DFT results

According to PBE+D3, Se (P3121) has an average volume per atom of 26 Å³/atom. In experiments on it, the volume is 27.26 Å³/atom (diffraction).

According to GFN1-xTB (tight binding), CoNiSi4 (R-3m) (+1% biaxial strain in the (10-10) plane) has an elastic strain energy of 1.399 meV/atom and a direction-averaged in-plane stress σip (positive for tension) of 1.432 GPa.

At the PW91 level, tetragonal TaNbRu₆ (No. 123) shows a mean density of states in a window of roughly ±0.2 eV centred on EF of 1.163 states/eV per atom.

According to DFT (LDA), orthorhombic Co₂FeAl (No. 65) (Cmmm order with 50% unlike pairs) has a mean density of states in a window of roughly ±0.4 eV centred on EF of 0.485 states/eV per atom, a spin polarization near EF of -3.20 % and a maximum atom-resolved spin moment of 2.866 Bohr magnetons. Measurements on CoFe0.5Al0.5 (Pm-3m) find an ordered moment of 2.68 μB (film, 10 nm, for Fe, 300 K, XMCD sum rules).

At the DFT (PBEsol) level, cubic Hg₄TeSe₃ (No. 215) shows an average volume per atom of 30 Å³/atom.

At the DFT (PBE) level, tetragonal Sr₂ZrHfO₆ (No. 123) (remark: doubtful) shows a mh* (harmonic average over directions) of 1.274 m_e.

At the DFT (r2SCAN) level, tetragonal Pb₂ZrNbO₆ (No. 123) (-1% biaxial strain in the (001) plane) shows a mean density of states in a window of roughly ±0.2 eV centred on EF of 0.434 states/eV per atom, an elastic strain energy of 3.392 meV/atom and a direction-averaged in-plane stress σip (positive for tension) of -3.837 GPa.

According to DFT (PBE), vesignieite BaH₂Cu₃V₂O₁₀ (No. 12) (+2% biaxial strain in the (010) plane) has a calculated energy band gap of 0.0 eV.

According to DFT (PBEsol), monoclinic RuCo₂Cu (No. 12) (+1.2% uniaxial strain along [010]) (remark: not the ground state) has a longest Ru bond length in the first coordination shell of 2.560 angstrom and a mean transverse strain ε_trans of -0.444 %.

At the DFT (PBE) level, hexagonal Ti₂Al₃C₄ (No. 194) shows a lattice constant a of 3.254 angstrom, a lattice constant c of 21.35 angstrom, a ρ of 3.812 g/cc and an average nearest-neighbor distance of 2.047 angstrom.

At the DFT (PBE) level, monoclinic PtNiGeSi (No. 6) (-1.2% biaxial strain in the (001) plane) shows a lattice constant a of 5.410 angstrom, a unit-cell edge length b of 3.512 angstrom, a lattice constant c of 6.079 angstrom, a ρ of 10.19 g/cc, an average nearest-neighbor distance of 2.380 angstrom and a minimum distance from Pt to its nearest neighbors of 2.441 angstrom.

According to DFT (PBE), rhombohedral FeCo (No. 166) has a net magnetic moment μ of 2.1 μB per atom. In experiments on FeCo (CsCl type (B2), Pm-3m), the saturation moment per atom is 2.35 μB (atomically ordered).

At the DFT (PBEsol) level, a sheet of SnS (+1.5% biaxial strain in its plane) shows a calculated energy band gap of 1.3 eV.

At the HSE06@PBE level, monoclinic Ga₃AlO₆ (No. 8) (-2.4% biaxial strain in the (100) plane) shows a calculated energy band gap of 4.4 eV. Experimentally, Al0.5Ga1.5O3 (alloy, monoclinic beta, C2/m) has a band gap of 5.15 eV (film, XPS energy loss onset).

At the DFT (PBE) level, Ir2CoNi5Si8 (Pm) (at 3 GPa) shows a lattice constant a of 5.242 angstrom, a unit-cell edge length b of 3.314 angstrom, a lattice constant c of 11.63 angstrom, a ρ of 7.905 g/cc, an average nearest-neighbor distance of 2.298 angstrom and a minimum distance from Co to its nearest neighbors of 2.251 angstrom.

According to revPBE+D3(BJ), thortveitite-type Cd₂As₂O₇ has a formation energy of -1.0 eV per atom.

According to HSE03, rhombohedral Sn₂S₃Te (No. 166) (-1% uniaxial strain along [11-20]) (remark: doubtful: the step to a band edge, which was taken from another method's bands, may not hold here) has a calculated direct gap Eg,dir of 0.407 eV.

At the PET-MAD-S 1.6 (machine-learned potential) level, tetragonal NaMgAs (No. 129) (+1.5% uniaxial strain along [001]) shows an average volume per atom of 23 Å³/atom. As measured, unstrained NaMgAs (P4/nmm) has a volume of 23.26 Å³/atom (diffraction).

At the GW (G₀W₀@PBE) level, WMoTe4 (P-6m2) shows a calculated direct gap Eg,dir of 1.248 eV.

At the DFT (r2SCAN) level, Ga4N2PAs (P3m1) (+1.5% uniaxial strain along [0001]) shows a mean density of states in a window of roughly ±0.2 eV centred on EF of 0.069 states/eV per atom.

According to DFT (PBE), hexagonal CdSe (remark: without LO-TO splitting) has a highest-frequency Γ mode without LO–TO splitting of 174 cm^-1.

At the DFT (r2SCAN) level, Sn2HfSiO8 (P2) (remark: doubtful) shows a mh* (harmonic average over directions) of 2.363 m_e.

At the DFT (PBE) level, rhombohedral Ta₅W₂C₇ (No. 166) shows a mean density of states in a window of roughly ±0.4 eV centred on EF of 0.367 states/eV per atom.

At the DFT (PBEsol) level, trigonal GaAl₂PAs₂ (No. 156) (at 0.5 GPa) shows a change in cell volume of -0.641 %.

According to DFT (PBEsol), monoclinic ScGaO₃ (No. 12) has a minimum distance from Ga to its nearest neighbors of 1.837 angstrom and a longest Ga bond length in the first coordination shell of 1.866 angstrom.

According to DFT (PBE), a sheet of BiSbSeTe₂ (remark: doubtful) has a conduction band minimum below the vacuum level of 4.5 eV.

According to DFT (PBE), MgAgAs-type ScAuSn has a formation energy of -0.8 eV per atom.

At the DFT (PBE) level, tetragonal CdCo₂O₃ (No. 119) (remark: not the ground state) shows a formation energy of -0.7 eV per atom.

According to PET-OMAD-S (machine-learned potential), monoclinic SiGe₂Sb₄ (No. 11) has a formation energy of 0.3 eV per atom.

According to DFT (PBEsol), hexagonal Hf₃Ni₃GeSi₂ (No. 189) (at 12 GPa) has a mean density of states in a window of roughly ±0.2 eV centred on EF of 0.442 states/eV per atom.

According to DFT (r2SCAN), orthorhombic Ba₃Ti₂SnO₉ (No. 65) (at 5 GPa) has a lattice constant a of 5.662 angstrom, a unit-cell edge length b of 16.99 angstrom, a lattice constant c of 4.016 angstrom, a ρ of 6.624 g/cc, an average nearest-neighbor distance of 2.138 angstrom and a minimum distance from Ba to its nearest neighbors of 2.756 angstrom.

According to rev-vdW-DF2, trigonal PbReS₂Se₂ (No. 156) (at 3 GPa) has a lattice constant a of 3.599 angstrom, a lattice constant c of 11.23 angstrom, a ρ of 8.117 g/cc, an average nearest-neighbor distance of 2.580 angstrom, a minimum distance from S to its nearest neighbors of 2.393 angstrom and a longest S bond length in the first coordination shell of 2.657 angstrom.